| crystal | symmetry | system | theory | remark | result | observed |
|---|---|---|---|---|---|---|
| Pd8TeS | P-4 | -2.4% biaxial strain in the (001) plane, other dimensions held | r²SCAN | - | lowest Γ-point phonon frequency excluding acoustic modes (imaginary reported as negative) 64.86 cm^-1 | - |
| rhombohedral LaCa2N2 | R-3m, #166 | - | r²SCAN+D3(BJ) | - | V/N 21.9 Å³ per atom | - |
| triclinic MgRbAsBr5Cl | P1, #1 | - | r²SCAN | - | maximum zone-centre phonon frequency ω_max of the modelled cell 285.0 cm^-1; energy relative to the composition-weighted average of RbMgAsCl6 and RbMgAsBr6 in their P312 forms -0.657 meV atom⁻¹ | - |
| Ru2Cu2Zn3Cd | Fmmm | - | WC | - | mean density of states in a window of roughly ±0.2 eV centred on E_F 0.419 states/eV per atom | - |
| monoclinic Ag2AuPd5 | P2/m, #10 | - | HSE06 | - | calculated band gap 0.00 eV | - |
| orthorhombic Sc4SrBaS4Se4 | C222, #21 | - | r²SCAN | - | D_calc 3.455 g/cm³; mean nearest-neighbour distance 2.601 Å; cell parameter a 6.814 Å; cell length b 11.00 Å; c lattice constant 10.88 Å; Ba–neighbour distance averaged over the 8 closest atoms 3.333 Å | - |
| Pt5CdP | P4/mmm | - | GGA-PBEsol | without LO-TO splitting | highest Γ-point phonon frequency 338 cm^-1 | - |
| hexagonal Nb2Si | P63/mmc, #194 | fixed Hf2Si cell | r²SCAN | - | mean nearest-neighbour distance 2.760 Å; d_avg (Nb site to first-shell neighbours) 2.990 Å | - |
| rhombohedral InKC2O6 | R-3, #148 | biaxially strained by +0.8% in the (0001) plane | r²SCAN | - | cell parameter a 5.002 Å; c lattice constant 18.34 Å; D_calc 3.434 g/cm³; mean nearest-neighbour distance 1.517 Å; shortest center-to-vertex distance in the K coordination polyhedron 2.722 Å; largest K–ligand distance in the first coordination shell 2.722 Å | - |
| tetragonal Mn3Nb2Sc | P4/mmm, #123 | - | MACE-MPA-0 (machine-learned potential) | - | lowest Γ-point phonon frequency excluding acoustic modes (imaginary reported as negative) 84.35 cm^-1 | - |
| tetragonal MnKSe2 | I-4m2, #119 | - | HISS | doubtful: it relaxed to a cell whose proportions differ from the given one's by over 8% | net magnetization 1.00 μ_B/atom | - |
| trigonal Sn2Zr3HfN2 | P3m1, #156 | - | MACE-MPA-0 (machine-learned potential) | without LO-TO splitting | highest Γ-point phonon frequency 447 cm^-1 | - |
| wurtzite InAs | P63mc | - | PET-OMAD-S (machine-learned potential) | - | elastic modulus C44 21.40 GPa; Voigt-Reuss-Hill Poisson ratio ν_VRH 0.299; empirically estimated Vickers hardness 3.670 GPa; longitudinal wave speed c_L in a polycrystal 3.900 km/s; transverse sound velocity v_t of the polycrystalline aggregate 2.088 km/s; elastic Debye temperature θ_D 227.9 K | InAs (F-43m): Poisson's ratio 0.282 (isotropic average of measured elastic constants), longitudinal speed of sound 4.28 km/s, transverse speed of sound 2.35 km/s; InAs (sphalerite, F-43m): Vickers hardness 3.3 GPa, Debye temperature 249 K |
| brownmillerite-type In2Sr2O5 | - | +2% uniaxial deformation along [001], cell otherwise fixed | GGA-PBEsol | without LO-TO splitting | highest Γ-point phonon frequency 640 cm^-1 | - |
| half-Heusler SnAuSc | F-43m, #216 | uniaxial [001] strain of -3% | r²SCAN | - | elastic strain energy 6.815 meV atom⁻¹; uniaxial tensile stress (negative in compression) -3.248 GPa | - |
| tetragonal TaLaAsO | P4/nmm, #129 | fixed LaTaPO cell | MACE-MPA-0 (machine-learned potential) | without LO-TO splitting | highest Γ-point phonon frequency 464 cm^-1 | - |